Simulation summary

In3GaTe2SeS (space group Cm) by MS0 (remark: doubtful: it includes the strain energy of another functional's geometry) -> formation energy -0.42 eV/atom
Sr3Ca3GeO8 (space group C2/m) by DD-r2SCANH -> calculated band gap 4.88 eV
Cu5InTe (space group P4/mmm) by PBEsol -> lowest optical phonon at the zone centre (negative if imaginary) 73.71 cm⁻¹, resistivity from phonons at 300 K (in the basal plane) 11.17 μΩ cm, resistivity from phonons at 300 K (along c) 17.54 μΩ cm, electron-phonon coupling constant λ 0.276, electrons' mean free path at 300 K 13.20 nm
2H-gallium(II) sulfide, +1% uniaxial strain along [11-20] by r2SCAN+D3(BJ) -> volume 21.6 Å³/atom; vs experimental value: unstrained GaS (P63/mmc): volume 21.57 Å³/atom (diffraction)
InGa2AlSb4 (space group P3m1) by PBEsol -> shear modulus (Hill average) 24.95 GPa, Young's modulus (Hill average) 63.78 GPa, elastic constant C11 83.55 GPa, elastic constant C12 33.75 GPa, elastic constant C13 24.76 GPa, elastic constant C33 98.29 GPa
FrLiHgS2 (space group I-4m2) by r2SCAN (remark: without LO-TO splitting) -> highest zone-center phonon frequency 292 cm-1
K2CuF2Br2 (space group C2/m) by r2SCAN+rVV10 -> net magnetic moment 0.14 μB/atom
LuNi (space group Pm-3m), on the lattice of ScNi by r2SCAN+rVV10 -> density of states within about 0.2 eV of the Fermi level 0.535 states/eV per atom, mean Fermi velocity 7.434 10⁵ m/s, largest spin moment on one atom 0.000 μB, Drude plasma energy (mean over directions) 7.018 eV, resistivity times mean free path, ρλ (mean over directions) 7.257 10⁻¹⁶ Ω m²
Cu8Al (space group I4/mmm) by PBEsol (remark: without LO-TO splitting) -> highest zone-center phonon frequency 303 cm-1
ordered Ta5Si0.5Ge0.5 (space group C2/m) by MS1 -> density of states within about 0.4 eV of the Fermi level 0.790 states/eV per atom
TiV2C (space group Cmcm) by HSE06 -> density of states within about 0.2 eV of the Fermi level 0.462 states/eV per atom
MgZnO2 (space group P4/mmm), at 15 GPa by r2SCAN -> lattice constant a 2.929 Å, lattice constant c 4.138 Å, density 5.692 g/cm³, mean distance to the nearest neighbour 2.069 Å, shortest distance from O to its first shell of neighbours 2.069 Å, longest distance from O to its first shell of neighbours 2.071 Å
CSi2Ge2 (space group Cm) by PBEsol -> formation energy 0.27 eV/atom
β-diantimony tetroxide by r2SCAN+D3(BJ)-ATM -> mean electronic relative permittivity 4.790, long-wavelength refractive index (mean over directions) 2.189; vs experimental value: SbO2 (cervantite, Pna21): refractive index 2 (at 589 nm)
VPd5 (space group Cmmm) by LDA (remark: doubtful: it includes the strain energy of another functional's geometry) -> formation energy -0.19 eV/atom
PtTe (space group R-3m), +1.2% uniaxial strain along [1-100] by r2SCAN+D3(BJ) -> lowest optical phonon at the zone centre (negative if imaginary) 87.50 cm⁻¹